{"compound": "scandium yttrium gallium nitride (Sc₃YGaN₅)", "space_group": "Cm", "method": "DFT (PBEsol)", "cell volume per atom [A^3/atom]": 11.6}
{"compound": "KSrFe4As4", "space_group": "C2/m", "system": "-0.5% uniaxial strain along [001]", "method": "DFT (PBE)", "cell volume per atom [A^3/atom]": 19.1}
{"compound": "scandium indium gallium nitride (Sc₂InGa₃N₆)", "space_group": "Pm", "method": "DFT (PBEsol)", "cell volume per atom [A^3/atom]": 10.6}
{"compound": "NbGaS₂Se₂", "space_group": "P2/m", "method": "PBE+D3(BJ)", "cell volume per atom [A^3/atom]": 21.0}
{"compound": "ordered Cd₀.₅Hg₀.₅S", "space_group": "Pmm2", "system": "-1% biaxial strain in the (100) plane", "method": "Stillinger-Weber (force field)", "cell volume per atom [A^3/atom]": 24.7}
{"compound": "TiLaO₂S", "space_group": "P4/mmm", "system": "at 8 GPa", "method": "DFT (PBE)", "cell volume per atom [A^3/atom]": 14.5}
{"compound": "ordered Sn₀.₅Si₀.₅AlO₃", "space_group": "P6̄m2", "system": "at 3 GPa", "method": "PET-OMat-S (machine-learned potential)", "cell volume per atom [A^3/atom]": 11.3}
{"compound": "Pb2CuB2O6", "space_group": "R-3m", "system": "at 12 GPa", "method": "PET-OMat-S (machine-learned potential)", "cell volume per atom [A^3/atom]": 10.8}
{"compound": "scandium aluminum oxide (ScAlO₃)", "space_group": "R32", "method": "MACE-MPA-0+D3(BJ) (machine-learned potential)", "cell volume per atom [A^3/atom]": 10.1, "experiment": "ScAlO3 (Pnma): volume = 9.30 Å³/atom (293 K, diffraction)"}
{"compound": "cubic InN", "system": "-3% biaxial strain in the (001) plane", "method": "DFT (PBEsol)", "cell volume per atom [A^3/atom]": 15.1, "experiment": "unstrained InN (P63mc): volume = 15.39 Å³/atom (diffraction)"}
{"compound": "ordered Cd₀.₅Zn₀.₅S", "space_group": "P3m1", "method": "DFT (LDA)", "cell volume per atom [A^3/atom]": 21.2}
{"compound": "ZrClF", "space_group": "P6₃/mmc", "method": "DFT (LDA)", "cell volume per atom [A^3/atom]": 21.5}
{"compound": "ordered Ta₀.₅Nb₀.₅C", "space_group": "P4/mmm", "method": "DFT (PBE)", "cell volume per atom [A^3/atom]": 11.2}
{"compound": "lithium bromide (LiBr)", "space_group": "P6₃/mmc", "system": "-2% biaxial strain in the (10-10) plane", "method": "PBE+SOC", "cell volume per atom [A^3/atom]": 20.6, "experiment": "unstrained LiBr (Fm-3m): volume = 20.81 Å³/atom (diffraction)"}
{"compound": "Zn₆Se₅Te", "space_group": "R3", "method": "Stillinger-Weber (force field)", "cell volume per atom [A^3/atom]": 23.8}
{"compound": "In5PAs4", "space_group": "Cm", "system": "-3% biaxial strain in the (001) plane", "method": "GFN1-xTB (tight binding)", "cell volume per atom [A^3/atom]": 27.1}
{"compound": "CuAc4HgGe2", "space_group": "R-3m", "method": "DFT (PBEsol)", "cell volume per atom [A^3/atom]": 28.4}
{"compound": "silver beryllium arsenide (AgBeAs)", "space_group": "P6₃/mmc", "method": "DFT (PBE)", "cell volume per atom [A^3/atom]": 17.0}
{"compound": "BaSrTi2O6", "space_group": "Pm", "system": "+2.25% uniaxial strain along [010]", "method": "DFT (PBEsol)", "cell volume per atom [A^3/atom]": 12.4}
{"compound": "In2GaAlSe6", "space_group": "R3", "method": "DFT (PBEsol)", "cell volume per atom [A^3/atom]": 23.1}
{"compound": "barium cobalt phosphide (Ba₂CoP₃)", "space_group": "P2₁/c", "method": "DFT (PBE)", "cell volume per atom [A^3/atom]": 24.3}
{"compound": "CSi₅", "space_group": "P3m1", "method": "GFN1-xTB (tight binding)", "cell volume per atom [A^3/atom]": 18.3}
{"compound": "CoLa₂GeO₆", "space_group": "P4/mmm", "method": "MACE-MPA-0 (machine-learned potential)", "cell volume per atom [A^3/atom]": 12.1}
{"compound": "magnesium tin phosphide (MgSnP₂)", "space_group": "R3m", "method": "DFT (PBE)", "cell volume per atom [A^3/atom]": 25.7}